As₂Ni₂Zr (I4/mmm) by r²SCAN -> density 7.944 g/cm³, mean distance to the nearest neighbour 2.443 Å, lattice constant a 3.695 Å, lattice constant c 10.97 Å, mean distance from the Ni site to its 4 nearest neighbours 2.320 Å
Hg₂STe₄Zn₃ (R3m) by Stillinger-Weber (force field) -> volume 28.2 Å³/atom
zincblende zinc(II) sulfide (F4̄3m) by Hartree-Fock -> calculated smallest direct gap 10.28 eV; vs measured: band gap 3.6 eV (β, 0 K)
HgTe (mercuric telluride) (P3₂21) by PET-OMAD-S (machine-learned potential) -> elastic constant C44 16.40 GPa, Poisson's ratio (Hill average) 0.319, longitudinal speed of sound in a polycrystal 2.327 km/s, transverse speed of sound in a polycrystal 1.199 km/s, elastic Debye temperature 128.8 K; vs measured: HgTe (F-43m): Poisson's ratio 0.344 (isotropic average of measured elastic constants), longitudinal speed of sound 2.76 km/s (298 K); HgTe (zincblende, F-43m): Debye temperature 143 K (T → 0 limit, from elastic constants, ultrasonic pulse superposition)
InPdSn (Ima2) by HSE -> density of states within about 0.2 eV of the Fermi level 0.297 states/eV per atom
Pb₄S₄SeSn (R3m) by GGA-PBEsol -> formation energy -0.54 eV/atom
AuBa₄Cl₂CuO₄ (C2/m) by HSE -> volume 25.6 Å³/atom
cubic titanium(IV) sulfide (Fd3̄m), (110) in-plane biaxial strain of -0.75% by PBEsol0 -> energy relative to the unstrained cell 1.046 meV/atom, mean in-plane stress, positive in tension -1.123 GPa
PdSnF6 (R-3), +1.5% biaxial strain in the (0001) plane by GGA-PBEsol -> lowest optical phonon at the zone centre (negative if imaginary) 46.28 cm⁻¹
AgCdZn (P6̄m2) by PET-MAD-S 1.6 (machine-learned potential) -> volume 17.5 Å³/atom
BeZn4S5 (I-4m2), +2.4% biaxial strain in the (001) plane, other dimensions held by HSE (remark: without LO-TO splitting) -> highest zone-center phonon frequency 539 cm-1
HgN₂ (C2/m) by WC -> calculated smallest direct gap 0.805 eV
Ag₄PdYb (F4̄3m) by GGA-PBEsol (remark: without LO-TO splitting) -> highest zone-center phonon frequency 278 cm-1
IrNiW₆ (Pm3̄) by rev-vdW-DF2 -> volume 15.1 Å³/atom
SnPtS4 (P-3m1) by rev-vdW-DF2 -> hole mass (harmonic mean over directions) 1.210 m_e, shear modulus (Hill average) 26.72 GPa, Young's modulus (Hill average) 66.17 GPa, elastic constant C11 157.3 GPa, elastic constant C12 45.42 GPa
Ba₂Ca₆La₃Sr (I4mm), (110) in-plane biaxial strain of -1.5% by GGA-PBEsol (remark: without LO-TO splitting) -> highest zone-center phonon frequency 155 cm-1
B₄C₄CaSr (I422) by r²SCAN -> hole mass (harmonic mean over directions) 0.513 m_e, highest zone-centre vibration of the computed cell 1271 cm⁻¹, energy of mixing from CaB2C2 and SrB2C2 in the I4/mcm structure 12.54 meV/atom
Al₄PtRh₂ (Cmmm) by GGA-PBEsol (remark: without LO-TO splitting) -> highest zone-center phonon frequency 381 cm-1
InPd₇ (I4/mmm), uniaxial ε_[100] = +3%, ε_⊥ = 0 by GFN1-xTB (tight binding) -> lowest optical phonon at the zone centre (negative if imaginary) 66.83 cm⁻¹
rhombohedral vanadium trioxide by r²SCAN -> lattice constant a 4.973 Å, lattice constant c 14.01 Å, density 4.976 g/cm³, mean distance to the nearest neighbour 1.970 Å, shortest distance from O to its first shell of neighbours 1.970 Å, longest distance from O to its first shell of neighbours 2.065 Å; vs measured: a = 4.99, c = 13.98 Å (karelianite), density 4.84 g/cm³ (specific gravity)
AsSb₅Y₃Zr₃ (Cm) by PET-MAD-S 1.6 (machine-learned potential) -> transverse speed of sound in a polycrystal 2.438 km/s, elastic Debye temperature 272.4 K
HgSeTeZn (P3m1), ε_biax = +3% in the (001) plane, all other strains zero by GGA-PBEsol -> energy relative to the unstrained cell 16.16 meV/atom, mean in-plane stress, positive in tension 2.858 GPa
Al₈Co₃Ni (Pm3̄m) by GGA-PBEsol -> volume 14.7 Å³/atom
NaLiSeO4 (F-43m) by GGA-PBEsol (remark: doubtful) -> hole mass (harmonic mean over directions) 2.289 m_e